According to DFT-PBEsol, TiPtPdAu (I-4m2) has a computed energy gap of 0.00 eV.

At the LAK level, ordered ZrTe<sub>0.5</sub>Se<sub>0.5</sub> (Pmc2<sub>1</sub>) (1 + 1 superlattice) shows a computed energy gap of 0.00 eV.

At the WC level, ordered Mo<sub>1.5</sub>W<sub>1.5</sub>Ge (R32) (1 + 1 superlattice) shows a computed energy gap of 0.00 eV.

At the optB88-vdW level, YLu (P-6m2) (1 + 1 superlattice) shows a computed energy gap of 0.00 eV.

At the DFT-HSE06 level, YLuBi2O8 (P-1) (2 + 2 superlattice) (remark: doubtful: the cell may not be fully relaxed) shows a computed energy gap of 2.36 eV.

According to DFT-HSE06, AgCu<sub>2</sub>I<sub>2</sub>Br<sub>2</sub> (Cmm2) (1 + 1 superlattice) has a computed energy gap of 0.00 eV.

According to CAM-B3LYP, LiAgP<sub>2</sub> (Cc) (remark: doubtful: the step to a band edge, which was taken from another method's bands, may not hold here) has a computed energy gap of 2.95 eV.

According to DFT-HSE06, MgYCuAsP (P3m1) (1 + 1 superlattice) has a computed energy gap of 0.91 eV.

According to DFT-HSE06, FrCsPtH<sub>2</sub> (I4mm) (1 + 1 superlattice) has a computed energy gap of 2.14 eV.

According to vdW-DF3-opt2, MoSi2-type TaNi<sub>2</sub> has a computed energy gap of 0.00 eV.

At the TASK level, ordered TiTa<sub>0.5</sub>Nb<sub>0.5</sub> (Pmm2) (1 + 1 superlattice) shows a computed energy gap of 0.00 eV.

According to mBJ, TaNbAsP (Pm) (2 + 2 superlattice) has a computed energy gap of 0.00 eV.

At the DFT-HSE06 level, Mg2Pt2AlGa (P-6m2) (1 + 1 superlattice) shows a computed energy gap of 0.00 eV.

According to AM05, CsKCAs<sub>2</sub> (C2/m) (4 + 4 superlattice) has a computed energy gap of 1.32 eV.

At the DFT-HSE06 level, Sr2CoGe (R3m) shows a computed energy gap of 0.00 eV.

At the rev-vdW-DF2 level, ordered GaTe<sub>0.25</sub>Se<sub>0.25</sub>S<sub>0.5</sub> (P3m1) (3 + 3 superlattice) (remark: doubtful: the gap is so narrow that the bands may be crossed or inverted) shows a computed energy gap of 0.07 eV.

At the DFT-HSE06 level, ZnHgAs2P2 (C2) (1 + 1 superlattice) shows a computed energy gap of 0.54 eV.

At the DFT-HSE06 level, cubic CaSiO3 perovskite (Pm-3m) shows a computed energy gap of 5.90 eV.

At the v2-sregTM level, TiCoPdIn (P4/nmm) shows a computed energy gap of 0.00 eV.

At the DFT (LDA) level, Tm<sub>2</sub>PdPtSb<sub>2</sub> (P-4m2) (1 + 1 superlattice) shows a computed energy gap of 0.00 eV.

At the DFT-PBEsol level, SrSbO<sub>2</sub>Cl (P2<sub>1</sub>/m) shows a computed energy gap of 3.34 eV.

According to MVS, ordered Hf<sub>2</sub>CTe<sub>0.5</sub>Se<sub>0.5</sub> (R3m) (1 + 1 superlattice) has a computed energy gap of 0.00 eV.

At the DFT-PBEsol level, Ca<sub>4</sub>CdSnPb (R3m) (1 + 1 superlattice) shows a computed energy gap of 0.00 eV.

Measurements on TiSe2 (P-3m1) find a band gap of 0.07 eV. At the HLE17 level, TiSe<sub>2</sub> (Fd-3m) shows a computed energy gap of 0.00 eV.

According to GW (G₀W₀@r2SCAN), LaYTa2O8 (Cm) (1 + 1 superlattice) has a computed energy gap of 5.20 eV.

At the LMBJ level, CsBaSb (P63/mmc) shows a computed energy gap of 1.01 eV.

At the r2SCAN50 level, Ba<sub>2</sub>H<sub>2</sub>O<sub>2</sub>BrCl (P3m1) (1 + 1 superlattice) shows a computed energy gap of 8.55 eV.

As measured, GaAs (sphalerite, F-43m) has a band gap of 1.42 eV (298 K). At the DFT-HSE06 level, wurtzite GaAs (P6<sub>3</sub>mc) shows a computed energy gap of 1.28 eV.

According to DFT-HSE06, ordered CdSe<sub>0.25</sub>Te<sub>0.75</sub> (R3m) has a computed energy gap of 1.25 eV.

According to PBEsol+DMFT, La2PdPtGa2N2 (P21/m) (2 + 2 superlattice) has a computed energy gap of 0.00 eV.

At the WC level, Mg4Ru2CuAg (P4/mmm) (1 + 1 superlattice) shows a computed energy gap of 0.00 eV.

At the DFT-r2SCAN level, CoNiSi2 (Pmm2) (3 + 3 superlattice) shows a computed energy gap of 0.00 eV.